Calculated properties

CaRhNiSi2 (space group I-4m2), +1.2% uniaxial strain along [110]
functional: PBEsol
atomic volume: 15.7 Å3/atom

α-Bi2SeO5 (space group Aem2), +0.8% biaxial strain in the (100) plane
functional: PET-OMat-S+D3(BJ) (machine-learned potential)
atomic volume: 16.2 Å3/atom
experimental value: unstrained Bi2SeO5 (Aem2): volume 15.91 Å³/atom (293 K, diffraction)

ZrYGe (space group P4/nmm)
functional: PET-OMAD-S (machine-learned potential)
atomic volume: 22.3 Å3/atom

MgSiF6 (space group R-3)
functional: AM05
atomic volume: 11.8 Å3/atom

Co2NbSi2 (space group I4/mmm)
functional: HSE12s
atomic volume: 12.3 Å3/atom

PbIn (space group P4/mmm)
functional: SevenNet-0 (machine-learned potential)
atomic volume: 30.0 Å3/atom

HfBaAs2 (space group R-3m)
functional: SevenNet-0 (machine-learned potential)
atomic volume: 27.3 Å3/atom

ZnAu (space group I41/amd)
functional: r2SCAN-L
atomic volume: 16.1 Å3/atom
experimental value: ZnAu (Pm-3m): volume 15.58 Å³/atom (diffraction)

Ag3K3P2 (space group R-3m)
functional: PBEsol
atomic volume: 25.6 Å3/atom

Ga5P4Sb (space group Cm)
functional: PBEsol
atomic volume: 21.6 Å3/atom

Rh2Ga2Ge (space group P-3m1)
functional: r2SCAN
atomic volume: 15.5 Å3/atom

HfScN (space group P-6m2)
functional: r2SCAN
atomic volume: 15.4 Å3/atom